| crystal | space group | system | functional | remark | result | experimental value |
|---|---|---|---|---|---|---|
| Hg$_{3}$Cd | P6$_{3}$/mmc | - | revPBE+D3(BJ) | doubtful | density of states within about 0.2 eV of the Fermi level 0.314 states/eV per atom | - |
| InI | - | sheet, +0.8% biaxial strain in its plane | PBEsol | - | mean distance to the nearest neighbour 3.157 Å; height between the outermost atoms 3.428 Å; shortest distance from In to its first shell of neighbours 3.157 Å; longest distance from In to its first shell of neighbours 3.408 Å | - |
| SnGeSe$_{2}$ | - | two-dimensional crystal, uniaxial strain ε$_{xx}$ = +1%, x ∥ shortest lattice vector | MACE-MPA-0 (machine-learned potential) | - | lowest optical phonon at the zone centre (negative if imaginary) 54.98 cm⁻¹ | - |
| MgB$_{2}$ZrO$_{6}$ | R$\bar{3}$ | under biaxial strain of -2.25% in the (0001) plane | PBEsol | - | lattice constant a 4.649 Å; lattice constant c 15.42 Å; density 4.024 g/cm³; mean distance to the nearest neighbour 1.518 Å; shortest distance from Zr to its first shell of neighbours 2.093 Å; longest distance from Zr to its first shell of neighbours 2.093 Å | - |
| Li$_{4}$SrSe$_{2}$F$_{2}$ | P4/mmm | - | HSE06+D3(BJ) | - | calculated band gap 2.46 eV | - |
| Hf$_{2}$Nb$_{2}$CrN$_{5}$ | I4/mmm | under biaxial strain of +1.2% in the (001) plane | r²SCAN | - | net magnetic moment 0.22 μB per atom | - |
| B2 MgTl | - | - | PET-MAD-S 1.6 (machine-learned potential) | - | formation energy -0.05 eV per atom | formation enthalpy -12 kcal/mol, or -0.26 eV/atom (298 K) |
| Na$_{5}$AlSe$_{2}$S$_{2}$ | P2$_{1}$ | - | PET-OMat-S (machine-learned potential) | - | shear modulus (Hill average) 7.26 GPa; Young's modulus (Hill average) 19.59 GPa | - |
| CaCNi$_{3}$ | Pm$\bar{3}$m | - | MACE-MPA-0 (machine-learned potential) | - | bulk modulus 148 GPa | - |
| LaIn$_{3}$ | Pm$\bar{3}$m | - | PBEsol | - | density of states within about 0.2 eV of the Fermi level 0.517 states/eV per atom; mean Fermi velocity 5.893 10⁵ m/s; shear modulus (Hill average) 31.36 GPa; Young's modulus (Hill average) 79.60 GPa; elastic constant C11 95.82 GPa; elastic constant C12 38.32 GPa | - |
| AuInSeTe | P3m1 | external pressure of 6 GPa | PBE | - | change in volume -10.74 % | - |
| PtTe$_{2}$ | - | two-dimensional crystal, uniaxial strain ε$_{xx}$ = +0.75%, x ∥ shortest lattice vector | r²SCAN | - | calculated band gap 0.82 eV | - |
| CaFe2Si4O12 | C2 | - | PBE+U | - | volume 11.7 Å³ per atom | - |
| MgSn5O6 | P4mm | -1.2% biaxial strain in the (001) plane | PBE+D3(BJ) | doubtful: the gap is so narrow that the bands may be inverted | hole mass (harmonic mean over directions) 1.188 m_e | - |
| Ru$_{2}$Co$_{2}$PtAl$_{5}$ | P4mm | uniaxial [001] strain of +1.2% | MACE-MPA-0 (machine-learned potential) | - | energy relative to the unstrained cell 1.287 meV/atom; uniaxial stress, positive in tension 2.575 GPa | - |
| IrCoSi$_{4}$ | P4/mmm | - | PET-OMat-S (machine-learned potential) | - | lowest optical phonon at the zone centre (negative if imaginary) 132.5 cm⁻¹ | - |
| W$_{4}$Se$_{3}$Te$_{5}$ | P3m1 | - | r2SCAN+rVV10 | doubtful: it includes the strain energy of another functional's geometry | formation energy -0.24 eV per atom | - |
| TiSi$_{2}$O$_{6}$ | C2 | - | SevenNet-l3i5 (machine-learned potential) | - | volume 15.5 Å³ per atom | - |
| InGa$_{3}$Te$_{4}$ | P3m1 | under biaxial strain of -1% in the (0001) plane | rev-vdW-DF2 | - | density of states within about 0.2 eV of the Fermi level 0.020 states/eV per atom | - |
| FeO | Fm-3m | - | LDA (VWN) | - | density of states within about 0.2 eV of the Fermi level 0.699 states/eV per atom; spin polarisation near the Fermi level -94.41 %; largest spin moment on one atom 3.572 μB | ordered moment 4.03 μB (for Fe, for the composition Fe₀.₉₉O, at 8 K, by neutron diffraction, on a powder) |
| MnSe | R$\bar{3}$m | lattice fixed to that of MnS | PBEsol+U | - | largest spin moment on one atom 4.416 μB | - |
| Sn$_{2}$SiGeSe$_{8}$ | P$\bar{1}$ | external pressure of 4 GPa | PBEsol | - | lattice constant a 6.129 Å; lattice constant b 6.196 Å; lattice constant c 7.095 Å; density 5.988 g/cm³; mean distance to the nearest neighbour 2.511 Å; shortest distance from Se to its first shell of neighbours 2.364 Å | - |
| TiSnNbS6 | Cm | on the lattice of TiSnNbSe6 | r²SCAN | doubtful | density of states within about 0.2 eV of the Fermi level 0.344 states/eV per atom | - |
| NaO$_{4}$I | I4$_{1}$/a | under uniaxial strain of +2.4% in the [110] direction, other dimensions fixed | CHGNet 0.3.0 (machine-learned potential) | - | lowest optical phonon at the zone centre (negative if imaginary) 75.26 cm⁻¹ | - |
| BiRuO3 | R3c | -0.75% uniaxial strain along [0001] | PBEsol | - | calculated band gap 0.00 eV | - |
| Ga$_{3}$AlO$_{6}$ | R3 | - | PBE | - | volume 9.8 Å³ per atom | - |
| rock-salt PbSe | - | - | PBEsol | - | volume 28.3 Å³ per atom | volume 28.67 Å³/atom (298 K, diffraction) |
| In$_{2}$AsSb | P$\bar{4}$m2 | external pressure of 4.5 GPa | r²SCAN | - | lowest optical phonon at the zone centre (negative if imaginary) 35.43 cm⁻¹ | - |
| Ge$_{3}$S$_{4}$Se$_{2}$ | P$\bar{3}$m1 | - | rVV10 | - | formation energy -0.21 eV per atom | - |
| CsPt$_{2}$S$_{3}$ | R$\bar{3}$m | - | HSE06@PBE | - | calculated smallest direct gap 2.226 eV | - |
| SrTiO$_{3}$ | R3m | - | rev-vdW-DF2 | - | calculated smallest direct gap 2.495 eV | SrTiO3 (perovskite, Pm-3m): smallest direct gap 3.75 eV (ellipsometry) |
| CsBaI$_{3}$ | Pm$\bar{3}$m | - | PBEsol | - | mean electron effective mass 0.37 electron masses | - |